First-principles data

As measured, MgO (Fm-3m) has a volume of 9.35 Å³/atom (300 K, diffraction). PBEsol+D3(BJ) predicts that magnesium oxide (MgO) has a volume of 9.3 Å³/atom.
DFT (PBEsol) predicts that PdNiSi4 (P4/mmm, tetragonal) has a resistivity ρ at 300 K of 19.2 uOhm cm.
As measured, OsS2 (Pa-3) has a volume of 14.79 Å³/atom (diffraction). SevenNet-l3i5 (machine-learned potential) predicts that osmium disulfide (OsS2) (P42/mnm, tetragonal) has a volume of 17.4 Å³/atom.
HSEsol predicts that Mg2TiSiO6 (R3, rhombohedral) (remark: doubtful: it includes the strain energy of another functional's geometry) has an E_mix (ref. MgTiO3 and MgSiO3, both R-3) of 30.43 meV/atom.
When unstrained AlAs (F-43m) is measured, the volume is 22.67 Å³/atom (diffraction). DFT (PBEsol) gives zinc-blende AlAs (F-43m) (+0.8% biaxial strain in the (111) plane) a volume of 23.2 Å³/atom.
PET-OMAD-S (machine-learned potential) predicts that CsBiSe2 (R-3m, rhombohedral) has a bulk elastic modulus of 31 GPa.
When unstrained LaP (cubic, Fm-3m) is measured, the density is 5.18 g/cm³. DFT (r2SCAN) gives NaCl-type lanthanum phosphide (uniaxial [001] strain of +0.75%) a density of 5.015 g cm⁻³, a mean nearest-neighbour (NN) spacing of 3.032 Å, a shortest P–neighbor distance in the first coordination shell of 3.032 Å, a maximum first-shell bond length around phosphorus of 3.059 Å and an average lateral strain of -0.112 %.
GLLB-SC predicts that antifluorite potassium telluride has a theoretical lowest direct bandgap of 5.397 eV.